First-principles data

compound & space group & case & theory & remark & result & expt. \\
\hline
hexagonal tungsten disilicide & - & - & DFT-PBEsol & - & volume per atom 13.4 Å³ per atom & WSi2 (I4/mmm): volume = 13.48 Å³/atom (diffraction) \\
Li2PbSnO4 & P-6m2, no. 187 & - & MACE-MPA-0 (machine-learned potential) & - & enthalpy of formation -1.58 eV per atom & - \\
Cd3ZnS2Te2 & Pmm2, no. 25 & - & DFT-PBEsol & - & cell parameter a 4.262 Å; unit-cell edge length b 4.312 Å; lattice constant c 12.04 Å; ρ_calc 5.418 g/cm3; mean nearest-neighbour (NN) spacing 2.579 Å & - \\
Pt2Al3 & P6_3/mmc, no. 194 & - & DFT-PBEsol & - & electronic DOS in a window of about ±0.2 eV centered on the Fermi energy 0.415 states/eV per atom; stiffness matrix element C11 132.1 GPa; stiffness matrix element C12 143.0 GPa; stiffness matrix element C13 127.3 GPa; stiffness matrix element C33 227.1 GPa; stiffness matrix element C44 66.75 GPa & - \\
AgGaSe2O8 & C2/m, no. 12 & +1.2% [001] uniaxial strain & hybrid DFT (HSE06) & - & longest Ga bond length in the first coordination shell 1.994 Å; strain averaged over the two transverse directions -0.029 % & - \\
Cs4Li3AgTi2Te8 & C2 & +2% biaxial strain in the (001) plane & DFT (r2SCAN) & - & directional harmonic mean hole mass ⟨1/m_h*⟩⁻¹ 0.848 m0; strain energy E_s 2.495 meV atom⁻¹; mean in-plane stress σ_∥ (positive = tensile) 0.553 GPa & - \\
ordered Cd0.5Zn0.5S & P3m1, no. 156 & under biaxial strain of -2% in the (0001) plane & DFT (LDA) & - & electron effective mass 0.15 m0 & - \\
Co4Ga & I4/m, no. 87 & under biaxial strain of -2.4% in the (001) plane & PBEsol+DMFT & - & calculated energy gap 0.00 eV & - \\
carbon ditelluride & R-3c, no. 167 & under an applied pressure of 1 GPa & GW (G0W0 from r2SCAN) & - & calculated smallest direct gap 1.959 eV & - \\
FeCo2Ge & P4/mmm, no. 123 & under biaxial strain of -0.8% in the (001) plane & TM & - & magnetic moment 1.35 μ_B/atom & unstrained FeCo2Ge (full-Heusler, Fm-3m): saturation moment per atom = 1.425 μB \\
LiZrRhSi & F-43m, no. 216 & - & DFT (r2SCAN) & - & calculated smallest direct gap 2.143 eV & - \\
Cr3FeAl4 & P4/mmm, no. 123 & - & r2SCAN+rVV10 & not the ground state & enthalpy of formation -0.16 eV per atom & - \\